First-principles data

Formula & Symmetry & Case & measured & Method & Result \\
\hline
BaCaCuAl & R3m & neutral Cu vacancy, 28-atom cell & - & DFT (r2SCAN) & N(E) within ~0.4 eV of EF 0.891 states/eV per atom \\
Sr2SnO4 & Cmce & Bi atom occupying a Sn lattice site (Bi_Sn), 1 of 4 replaced & undoped Sr2SnO4 (Cmce): optical gap 4.6 eV (roughly, at an unstated temperature, by optical absorption) & WC & calculated max. energy gap near EF 1.958 eV; calculated HOMO-LUMO energy gap ΔEHL 0.000 eV \\
RuGeSi & P4/nmm & - & - & DFT (PBEsol) & formation energy from the elements -0.35 eV/atom \\
Y8CN3 & R-3m & Hf atom occupying an Y lattice site (Hf_Y) (next to 3 N), 1 of 32 replaced & - & DFT (r2SCAN) & a-axis lattice constant 7.048 Å; unit-cell parameter c 17.78 Å; mean dopant–neighbour distance over the 3 closest atoms 2.187 Å; change in cell volume per atom -0.871 % \\
MoAl5 & P6322 & Ti substituting for Al (site 3 of 3), 1 in 30 & - & DFT (r2SCAN) & energy of substitution -0.05 eV \\
Ba2CuZn(10-11) surface & P63/mmc & 11.2 Å thick film & - & hybrid DFT (HSE06) & calculated band gap Eg 0.00 eV \\
V2Te3 & C2/m & sheet, 2 layers & - & r²SCAN+D3(BJ)+SOC & N(E) within ~0.2 eV of EF 0.556 states/eV per atom \\
La2IrRhB2N2(001) surface & P-4m2 & 7.5 Å thick film & - & DFT (r2SCAN) & N(E) within ~0.2 eV of EF 0.276 states/eV per atom \\